Simulation summary

| crystal | space group | case | expt. | method | V/N [Å^3/atom] |
|---|---|---|---|---|---|
| MgCoB | P4/nmm | - | - | PBEsol | 11.4 |
| CsRbI2 | P4/mmm | - | - | LDA | 40.8 |
| Rb₄AgH₅ | R3̄m | - | - | PBEsol | 20.8 |
| InGa3As4 | Pm | - | - | r2SCAN | 24.1 |
| Cs₂CaCl₄ | I4/mmm | - | - | PET-OMat-S (machine-learned potential) | 37.0 |
| Ga₃B₂Bi₅ | I4̄m2 | - | - | r2SCAN+SOC | 27.6 |
| Rh₂Co₃Ni | C2/m | -1% uniaxial strain along [001] | - | HSE06 | 12.8 |
| ordered HgS₀.₇₅Te₀.₂₅ | P4̄m2 | - | - | PBEsol | 27.5 |
| LiNbRhGa | F4̄3m | - | - | PET-OMat-S (machine-learned potential) | 14.5 |
| ordered Sn₀.₅Si₀.₅PbO₄ | C2/m | - | - | PBEsol | 11.9 |
| AgCu₂AlO₄ | I4̄2m | - | - | r2SCAN | 11.2 |
| Zr₃AlC | Pm3̄m | - | - | LAK | 18.9 |
| W₄VRu | P4/mmm | - | - | SevenNet-0 (machine-learned potential) | 15.5 |
| Ga2BAs3 | P3m1 | - | - | PBEsol | 19.6 |
| TiMoN₂ | P312 | - | - | HSE06 | 9.6 |
| KYF₄ | P4/mmm | - | KYF4 (P32): volume 16.39 Å³/atom (293 K, diffraction) | PET-MAD-S 1.6 (machine-learned potential) | 15.2 |
| Ti₂CSb | R3̄m | - | - | r2SCAN | 15.2 |
| Rh₂ZnAl | Fm3̄m | - | - | PET-OMat-S (machine-learned potential) | 13.6 |
| SeIBr | P1 | - | - | rVV10 | 36.6 |
| stannite-type Cu₂CdGeTe₄ | - | -1.6% uniaxial strain along [001] | - | AM05 | 28.1 |
| HfNiRhIn | F-43m | - | - | HSE06 | 16.1 |
| In4GaP4Sb | Imm2 | at 3 GPa | - | GFN1-xTB (tight binding) | 25.7 |
| C49 TiSi₂ | Cmcm | - | TiSi2 (Fddd): volume 14.14 Å³/atom (diffraction) | r2SCAN+D3(BJ)-ATM | 14.0 |
| ordered Cd₀.₅Hg₀.₅Se₀.₂₅Te₀.₇₅ | R3m | - | - | PBEsol | 32.8 |